Calculated properties

HgBaNaAs (space group #216)
functional: PET-OMAD-S (machine-learned potential)
V/N: 28.1 Å3/atom

alpha′-FeCo, -2.4% biaxial strain in the (110) plane
functional: r²SCAN-L
V/N: 11.0 Å3/atom
measured: unstrained FeCo (Pm-3m): volume 11.66 Å³/atom (diffraction)